Computed values

compound & symmetry & system & theory & remark & result & expt. \\
\hline
FeCuAl & P4/nmm, #129 & - & DFT (PBEsol) & without LO-TO splitting & highest Γ-point phonon frequency 328 1/cm & - \\
Sn2Ge3STe4 & Cm, #8 & - & HSE06 hybrid DFT & - & optical transition energy (median) 2.416 eV & - \\
BaPtGa3 & I4mm, #107 & (100) surface plane, 11.2 Å slab & r2SCAN+D3(BJ)+SOC & - & density of states N(E) averaged over approximately EF ± 0.2 eV 0.559 states/eV per atom & - \\
ScInSe2 & R-3m, #166 & - & HSE06 hybrid DFT & - & calculated largest energy gap near the Fermi level 0.576 eV; calculated E_gap (HOMO-LUMO) 0.576 eV & - \\
TiMo2Ga2 & P4/mbm, #127 & (101) surface plane, 9.1 Å slab & r2SCAN meta-GGA & doubtful: the cells may differ in a second way, such as a distortion that only some of them made, so their differences needn't come from the stated change & surface energy 2.42 J m⁻² & - \\
Sc6WSb2 & P-62m & - & r2SCAN+SOC & doubtful: it includes the strain energy of another functional's geometry & formation energy per atom -0.59 eV per atom & - \\
GaSiP & Cm & - & DD-RSH-CAM & - & calculated band gap 1.64 eV & - \\
CoTeMoO6 & - & neutral oxygen-site vacancy (1-fold site) in a sheet, calculated in a cell of 36 atoms & HISS & not the ground state; doubtful & ionisation energy 6.65 eV & - \\
tetragonal germanium phosphide & I4mm, #107 & (110) surface plane, 12.5 Å slab & HSE06 hybrid DFT & - & calculated band gap 0.00 eV & bulk GeP (C2/m): band gap 0.9 eV \\
Zr3SSe5 & P31m & sheet, 1 layer & rev-vdW-DF2 & - & calculated min. direct gap 1.156 eV & - \\
LaRhPdSi2 & I-4m2 & neutral Pd vacancy, 25-atom cell, from the pure elements & DFT (PBEsol) & - & formation energy E_f 2.12 eV & - \\
In5N4P & R3m, #160 & - & PET-OMAD-S (machine-learned potential) & - & C44 36.31 GPa; νH 0.337; empirically estimated Vickers hardness 6.029 GPa; longitudinal sound velocity vl (polycrystalline) 5.048 km s⁻¹; polycrystalline transverse sound velocity 2.501 km s⁻¹; Debye temperature ΘD from the average sound velocity 323.8 K & - \\